First-principles data

Compound; Symmetry; Case; experiment; Theory; Result
2H-copper aluminum oxide; -; -; CuAlO2 (R-3m): bulk modulus 200 GPa (high-pressure X-ray diffraction); r2SCAN+U; bulk modulus K 185 GPa
Cu2WMoO8; P1; -; -; r2SCAN meta-GGA; ΔEf -1.7 eV/atom
Ba2BeO3; C2/m; -; -; r2SCAN meta-GGA; "electronic part of the relative permittivity (εel) 3.63; frequency of the lowest Γ-point optical mode -100 cm^-1; top of the phonon spectrum at Γ with the LO–TO correction applied 1022 cm^-1"
Rb2BaCu4O8; C2/m; -; -; r2SCAN meta-GGA; calculated band-gap energy 1.1 eV
BeHfN2; Cm; -; -; r2SCAN meta-GGA; calculated minimum direct energy gap 2.74 eV
Pt3ZnSi5; C2/c; -; -; r2SCAN meta-GGA; mean energy for a set of vacant lattice sites 1.15 eV
Ba5Pt2In; I4/mcm; -; -; r2SCAN meta-GGA; calculated band-gap energy 0.0 eV
LiMgOF; P4/nmm; -; -; r2SCAN meta-GGA; "crystallographic density Dx 3.14 g/cm³; signed distance to the hull of all other phases (positive above) 18 meV/atom; cohesive energy 4.81 eV/atom"
BiGaO4; P2/c; -; -; r2SCAN meta-GGA; bulk modulus K 174 GPa
MgCd3O4; R-3m; -; -; HSE06 hybrid DFT; "calculated minimum direct energy gap 1.78 eV; calculated band gap with SOC 1.69 eV"
(001) SrYCu4 surface; C2/m; -; -; r2SCAN meta-GGA; surface energy σ 0.5 J m⁻²
C3H6B5P5O20; P21; -; -; HSEsol; net magnetization 0.0 μ_B/atom
(201) Ni2ZnGe3 surface; P-4m2; spin-restricted; -; r2SCAN meta-GGA; surface energy σ 1.1 J m⁻²
ordered In0.25Ga0.75Sb; P-43m; -; -; r2SCAN+rVV10; "crystal elongation from the Wulff construction 1; equilibrium morphology flatness 1; weighted surface energy of the Wulff shape 0.64 J m⁻²; formation energy of a 5-nanometer particle -0.035 eV/atom; sphericity of the Wulff shape 0.92"
niobium trichloride; Amm2; -; NbCl3 (Nb3Cl8 type, P-3m1): formation enthalpy -586 kJ/mol; r2SCAN+rVV10; ΔEf -1.5 eV/atom
IrVO4; Cmcm; -; -; r2SCAN+U; ΔEf -1.7 eV/atom
rock-salt strontium oxide; -; -; band gap 5.8 eV; DD-RSH-CAM with spin-orbit coupling; calculated band-gap energy 6.4 eV
diamond-cubic germanium; Fd-3m; -; -; r2SCANh; calculated band-gap energy 0.9 eV
Ti4C3Te; P63/mmc; -; -; r2SCAN meta-GGA; "crystallographic density Dx 5.89 g/cm³; signed distance to the hull of all other phases (positive above) 94 meV/atom; cohesive energy 6.34 eV/atom; density of states at the Fermi energy 0.31 per eV per atom"
ordered WTe0.5Se1.5; R3m; -; -; r2SCAN+rVV10; net magnetization 0.0 μ_B/atom
NdP2; P21/c; -; -; r2SCAN meta-GGA; volume 22 Å³ per atom
YAlBr6; C2/c; -; -; r2SCAN+U ΔSCF, scaled to measurement; predicted lowest Ce³⁺ 4f → 5d excitation energy 3.47 eV
(100) magnesium orthogermanate surface; Fd-3m; -; -; r2SCAN meta-GGA; surface energy σ 1.7 J m⁻²
CrVO4-type indium phosphate; -; -; -; HSE06 with spin-orbit coupling where it matters, at 300 K; m*_DOS,e (HSE06) 0.39 mₑ